First-principles data

Fe4 Ni1 Pt1 (Cmmm); GGA-PBEsol (remark: without LO-TO splitting); ω_max(Γ) 297 cm⁻¹
Mo4Te7Se (Cm), -3.6% biaxial strain in the (100) plane; LDA (remark: doubtful); harmonic average of the effective mass of holes over crystal directions 0.848 m_0
ScTaO4 (P21), +4.5% shear strain between [100] and [010]; GGA-PBEsol (remark: doubtful); harmonic average of the effective mass of holes over crystal directions 3.413 m_0
Ge3 Se2 Sn1 Te2 (P4/mmm); PET-OMAD-S (machine-learned potential); lowest zone-center optical phonon frequency (negative if imaginary) -112.2 cm⁻¹
Mo2 Pt2 Se7 Te1 (P3m1); rev-vdW-DF2; ρ 8.001 g cm⁻³; average nearest-neighbor distance ⟨d_NN⟩ 2.564 Å; cell parameter a 3.594 Å; lattice parameter c 23.42 Å; average of the 6 shortest interatomic distances from the Mo site 2.595 Å
1:2 ordered perovskite Ba3CoNb2O9, +6.75% [0001]/[11-20] shear strain; GGA-PBEsol; net magnetic moment μ 0.20 Bohr magnetons per atom [experiment: unstrained Ba3CoNb2O9 (P-3m1): saturation moment per atom 0.14 μB (powder, in a saturating field, 0.64 K, high-field VSM)]
Sb1 Sc1 Se3, ultrathin sheet, under an in-plane biaxial strain of +0.8%; HSE (remark: doubtful); valence band maximum below the vacuum level 6.63 eV
Cr3 Sc1 Ti2 (P4/mmm), +3.6% equibiaxial strain in (001); GGA-PBEsol (remark: doubtful); (001) out-of-plane strain -2.423 %
Ag2 F5 Pd1 (C2/m); GGA-PBEsol; heat of formation -1.10 eV/atom
S2 Ti1 (R-3m), pressure: 4 GPa; rev-vdW-DF2; volume 18.7 Å³/atom [experiment: S2 Ti1 (C2/m) at ambient pressure: volume 39.12 Å³/atom (diffraction)]
F5 Fe1 K2 (P4/mmm); B1WC; largest atomic spin magnetic moment 4.235 μB [experiment: F5 Fe1 K2 (Pna21): ordered moment 3 μB (for Fe, neutron diffraction)]
Cu2HgZrS2Te2 (C2), -2.25% uniaxial strain along [001]; HSE; theoretical minimum direct band gap 1.171 eV; elastic strain energy 0.915 meV per atom; uniaxial stress (tension positive) -0.596 GPa